galena (lead monosulfide) [Fm-3m] | DFT-PBEsol | calculated energy gap 0.19 eV [experimental value: band gap 0.41 eV (cubic, 298 K)]
2H-SiGe, biaxial ε∥ = +3.6%, (0001) plane | DFT-PBEsol | Hill shear modulus 50.66 GPa | modulus of elasticity (Hill average) 119.0 GPa | elastic tensor component C11 128.9 GPa | elastic tensor component C12 24.10 GPa | elastic tensor component C13 19.69 GPa | elastic tensor component C33 166.3 GPa
Ca3La [Pm-3m] | r2SCAN+D4 | alloy formation energy referenced to the Fm-3m phases of calcium and lanthanum 130.8 meV/atom
NiAs-type NiTe [P63/mmc] | DFT-r2SCAN | resistivity ρ at 300 K 19.2 micro-ohm cm
MgZnO2 [P4/mmm] | PET-OMAD-S (machine-learned potential) | bulk modulus K 176 GPa
fcc aluminium, pressure: 6 GPa | MEAM (force field) | volume per atom 15.5 A^3/atom [experimental value: Al (Fm-3m) at ambient pressure: volume 16.60 Å³/atom (diffraction)]
AlGaSb2 [P-4m2] | DFT-PBE | energy of mixing ΔE_mix (reference states: GaSb and AlSb, both in space group F-43m) 3.271 meV/atom
antifluorite dilithium telluride [Fm-3m] | PET-OMAD-S (machine-learned potential) | Hill shear modulus 15.36 GPa | modulus of elasticity (Hill average) 38.85 GPa | elastic tensor component C11 43.76 GPa | elastic tensor component C12 19.41 GPa | elastic tensor component C44 17.94 GPa | νH 0.265
Cu3TaSe4 (copper tantalum selenide) [P-43m] | DFT-PBEsol | density 6.492 g cm⁻³ | average distance from each atom to its closest neighbor 2.434 Å | lattice parameter a 5.602 Å | ⟨dNN⟩ (Ta site, 4-fold coordination) 2.445 Å [experimental value: a = 5.66 Å (powder, X-ray diffraction)]
antiperovskite Ti3InC [Pm-3m] | DFT-PBEsol | lattice parameter a 4.199 Å | density 6.066 g cm⁻³ | average distance from each atom to its closest neighbor 2.273 Å [experimental value: a = 4.199 Å (perovskite)]
HfZrN2 [P4/mmm] | DFT-r2SCAN | bulk modulus K 273 GPa
rutile tin(IV) oxide [P42/mnm] | mBJ | me* 0.29 m0 [experimental value: electron mass 0.3 m_e (density-of-states)]
OsP2 [Immm] | DFT (LDA) | near-Fermi-level density of states (DOS, window half-width ≈ 0.4 eV) 0.468 states/eV per atom
NaAlSi [P4/nmm], pressure: 2 GPa | r2SCAN+rVV10 | near-Fermi-level density of states (DOS, window half-width ≈ 0.2 eV) 0.097 states/eV per atom
TaRuNiAl [P4mm] | DFT-r2SCAN | bulk modulus K 207 GPa
PbSi3O8 [Immm] | revPBE+D3 | calculated energy gap 1.92 eV